Calculated properties

Q: What does DFT (PBEsol) give for L12-ordered Fe3Pt (+3% uniaxial strain parallel to [110])?
A: The ⟨vF⟩ is 3.205 10⁵ m/s, the electron spin polarization in an energy window around EF is -53.95 %, the highest spin magnetic moment among all atomic sites is 2.740 μB, the energy difference ΔE with respect to the unstrained lattice is 3.171 meV per atom and the uniaxial stress (tension positive) is 1.852 GPa.
When unstrained Fe3Pt (ordered fcc, Pm-3m) is measured, the ordered moment is 2.7 μB (for Fe).

Task: estimate the rVV10 result for C2H4N2NiO4 in P21/c (remark: not the ground state).
Answer: min. optical phonon freq. at Γ (imag. as negative) 48.78 cm^-1

Task: estimate the HSE06 hybrid DFT result for La4O3 in I4/mmm (biaxially strained by +1% in the (001) plane, cell otherwise fixed).
Answer: computed band gap 0.00 eV

Task: estimate the r2SCAN meta-GGA result for AuCuIn2Bi4 in P3m1 ((0001) in-plane biaxial strain of -1%).
Answer: lattice strain perpendicular to the (0001) planes 1.250 %

Q: What does rev-vdW-DF2 give for MgAs4S8 in P-1?
A: The density of states within about 0.4 eV of the Fermi energy is 0.322 states/eV per atom.

Q: What does MACE-MPA-0 (machine-learned potential) give for Fe4Ni2InGa in P-4m2?
A: The ΔHf is -0.02 eV per atom.

Q: What does HSE06 hybrid DFT give for YPtAu4 in F-43m?
A: The ΔHf is -0.47 eV per atom.

Q: What does Stillinger-Weber (force field) give for Hg4ZnSeTe4 in R3m (+1% uniaxial strain parallel to [0001])?
A: The energy difference ΔE with respect to the unstrained lattice is 0.491 meV per atom and the uniaxial stress (tension positive) is 0.504 GPa.

Q: What does r2SCAN meta-GGA give for Y2TiMoCSi2 in Cm (Cm order with 100% unlike pairs)?
A: The density of states within about 0.4 eV of the Fermi energy is 0.562 states/eV per atom.

Q: What does HSE06 hybrid DFT give for AgAuN2O6 in P2 (under 8 GPa pressure)?
A: The computed band gap is 2.13 eV.

Task: estimate the HSE06 hybrid DFT result for CrW2CN2 in I4/mmm.
Answer: ΔHf 0.24 eV per atom

Q: What does BLYP give for Al4PSb3 in R3m?
A: The volume is 29.3 Å³/atom.

Q: What does GW (G0W0 from r²SCAN) give for GeI3 in R-3 ((10-10) in-plane biaxial strain of +3%)?
A: The computed band gap is 4.06 eV.

Q: What does DD-RSH-CAM give for MgHg2ZnTe4 in P-4m2 (+0.5% uniaxial strain along [001])?
A: The computed direct band gap is 1.302 eV.

Task: estimate the SevenNet-l3i5+D3(BJ) (machine-learned potential) result for LuScH2Br4 in P-6.
Answer: ΔHf -1.59 eV per atom

Task: estimate the PET-OMat-S (machine-learned potential) result for Ni5Al6 in Immm.
Answer: min. optical phonon freq. at Γ (imag. as negative) 135.2 cm^-1

Task: estimate the HSE06 hybrid DFT result for K2InBiI6 in R3.
Answer: average electron effective mass 0.38 m_0

Task: estimate the r²SCAN+D4 result for CaZnAsI in R-3m (sheared by +5.4% between the [1-100] and [0001] axes).
Answer: mh* (harmonic average over directions) 0.320 m_0

Q: What does r2SCAN meta-GGA give for K2Ti2O5 in C2/m?
A: The E_onset (α = 10 μm⁻¹) is 4.255 eV, the spectral reflectance at 589 nm is 10.71 %, the n at 589 nm is 1.973, the k at 589 nm is 0.000, the n at 193 nm is 2.043 and the k at 193 nm is 0.991.

Task: estimate the r²SCAN-L result for cubic antiperovskite Ca3GeO in Pm-3m (under 3 GPa pressure).
Answer: volume 19.8 Å³/atom
When Ca3GeO (Pm-3m) at ambient pressure is measured, the volume is 21.14 Å³/atom (diffraction).

Q: What does DFT (PBEsol) give for YCuSnS3 in P21/m?
A: The volume is 20.7 Å³/atom.

Task: estimate the PET-OMAD-S (machine-learned potential) result for Ti4AlC2Te in P-6m2 (remark: without LO-TO splitting).
Answer: maximum zone-center phonon frequency (no LO-TO splitting) 607 cm^-1

Q: What does HSE06 hybrid DFT give for MnZnF4 in P-1 (remark: not the ground state)?
A: The ΔHf is -2.70 eV per atom.

Task: estimate the PET-MAD-S 1.6+D3(BJ) (machine-learned potential) result for monoclinic AlNbO4 (+1.5% uniaxial strain parallel to [010]).
Answer: energy difference ΔE with respect to the unstrained lattice 2.268 meV per atom and uniaxial stress (tension positive) 4.079 GPa